Calculations on Ba2Pd9Sb3 (C2/c, no. 15) with r²SCAN yield an incompressibility of 81 GPa. With r2SCAN+rVV10, we obtain for La2BiTe (I41/amd, no. 141) a net magnetization of 0.00 μB per atom. With r2SCAN+rVV10, we obtain for In2BiAs (P-4m2) a net magnetization of 0.00 μB per atom. Calculations on the (110) surface of Zr3GeSi (Cmmm) with r²SCAN yield a surface energy γ of 1.94 J m-2. With r²SCAN, we obtain for UCo2Ge2 (C2/m) a maximum on-site magnetic moment of 2.04 μ_B, a μ_0M of 0.00 T and an abs((N_↑ − N_↓)/(N_↑ + N_↓)) at E_F of 0.00 %. Calculations on BaGaN (C2/m, no. 12) with r2SCANh yield a theoretical band gap E_g of 0.00 eV. With r2SCAN+rVV10, we obtain for TbMgSb (P4/nmm, no. 129) a ρ_calc of 6.55 g cm⁻³, an energy relative to competing phases of 148 meV per atom and a D(E_F) of 0.38 per eV per atom. Calculations on Sr24Hf5SnO36 (P-3, no. 147) with r2SCAN0 yield a cell volume per atom of 15.4 Å3/atom. With DD-r2SCANH, we obtain for NH4(HF)3F (R3c) an excess of the smallest direct bandgap over the fundamental bandgap at the DD-r2SCANH level of 0.03 eV. With r²SCAN, we obtain for PrMnCoGe2 (I-4m2, no. 119) a ρ_calc of 7.40 g cm⁻³, an energy relative to competing phases of 10 meV per atom and a D(E_F) of 0.11 per eV per atom. With r²SCAN, we obtain for the (111) LaPtSi2 surface (Cmcm, no. 63) a surface energy γ of 1.31 J m-2. Calculations on Zr3Ge (P42/n, no. 86) with r²SCAN yield a minimum swap energy ΔE_swap over pairs of unlike atoms of 3.03 eV. With r2SCAN+rVV10, we obtain for a neutral vacancy on the selenium sublattice in Ag2CdSiSe4 (I-42m, no. 121) (selenium chemical potential at its upper limit) a defect formation energy of 2.06 eV. With r2SCAN0, we obtain for Sr24Hf5SbO36 (P-3, no. 147) an enthalpy of formation of -3.10 eV per atom. With r²SCAN, we obtain for the (01-12) Zn2Ni3SbO8 surface (C2/m, no. 12) a surface energy γ of 1.39 J m-2. With r²SCAN, we obtain for MnFe4SiB2 (C2/m, no. 12) a ρ_calc of 6.83 g cm⁻³, an energy relative to competing phases of 10 meV per atom, a cohesive energy of 5.17 eV per atom and a D(E_F) of 0.45 per eV per atom. With r²SCAN, we obtain for MgCuSn3 (Cmmm, no. 65) a cell volume per atom of 24.2 Å3/atom. Calculations on zinc-blende GaBi with r2SCAN+rVV10 yield a crystal elongation from the Wulff construction of 1, a flatness of the Wulff construction of 1, a weighted surface energy of the Wulff shape of 0.535 J m-2, an E_f of a 5 nm nanoparticle of 0.141 eV per atom and a Wadell sphericity of the Wulff polyhedron of 0.92. Calculations on double perovskite Ca3WO6 with HSE yield a theoretical band gap E_g of 4.70 eV. Experiment gives it a band gap of 3.6 eV (powder, diffuse reflectance). Calculations on UO2(C3H12N2)(SO4)2·H2O (P2/c, no. 13) with HSE yield a theoretical band gap E_g of 4.40 eV. With an optimally tuned hybrid (PBE-based, with a spin-orbit correction), we obtain for SbS2 (C2/m, no. 12) a theoretical optimally tuned hybrid-functional separation between the lowest direct gap and the fundamental gap of 0.29 eV. Calculations on CrCoAs (P-62m, no. 189) with r²SCAN yield a net magnetization of 1.42 μB per atom. With r²SCAN, we obtain for BaPt2Al (Pmmn, no. 59) an incompressibility of 68 GPa. Calculations on D022 NbPd3 with LDA yield an incompressibility of 247 GPa. With the study of a defect in HSE06 (with r2SCAN+rVV10's lattice and size correction), we obtain for sulfur-site chlorine in BS2 (P21/c, no. 14) a HSE06 acceptor ionisation energy of the defect, measured from the top of the valence band of 1.91 eV and a distance of the deepest charge transition level from the closer band edge, calculated with HSE06 of 1.37 eV. With r2SCAN+rVV10, we obtain for an interstitial chlorine atom in VTe4 (P4/mcc, no. 124) a ΔV_rel(Cl_i) of 20.5 Å^3 and a net spin moment change of the simulation cell after inserting one chlorine atom of 2.4 μ_B. Calculations on interstitial F in Ti4N5 (I4/m) with r²SCAN (remark: with one N atom pushed out of its site, with the framework broken) yield a binding energy for single-F insertion of 0.53 eV. Calculations on the (010) surface of BaNiO2 (Cmcm) (no spin) with r²SCAN yield a surface energy γ of 0.66 J m-2. Calculations on Ca12Bi7Ge12SbO48 (R-3, no. 148) with r2SCANh yield a net magnetization of 0.00 μB per atom. With r2SCAN+rVV10, we obtain for ilmenite-type MgSnO3 (R-3) an electron DOS mass of 0.32 m_0, a hole density-of-states effective mass of 8.88 m_0, a smallest vertical gap to the next band up among states near the conduction band edge of 3.20 eV, a lightest principal electron mass of 0.32 m_0, a heaviest principal electron mass of 0.34 m_0 and an energy separation between the CBM and the opposite-spin conduction band edge of 0.00 eV. Calculations on LuNi2 Laves phase (Fd-3m, no. 227) with r²SCAN yield an rms electron velocity at the Fermi level of 3.26 10⁵ m/s, an ω_p,a of 3.33 eV, an ω_p,b of 3.33 eV and a c-axis plasma energy ħω_p of 3.33 eV. Calculations on BeAl2O4 (Pnma) with HSE yield a HSE06 Fermi surface complexity factor for electrons of 1, a HSE06 electron effective mass along the lightest direction of 0.41 m_0, an effective mass m* of electrons along the axis of largest mass from the HSE06 hybrid functional of 0.46 m_0, a minimum same-k energy spacing from the lowest conduction band to the next near the conduction band minimum in HSE06 of 1.72 eV, an assured electron complexity factor (HSE06) of 1 and an assured conduction-band density of states effective mass at the HSE06 level of 0.43 m_0.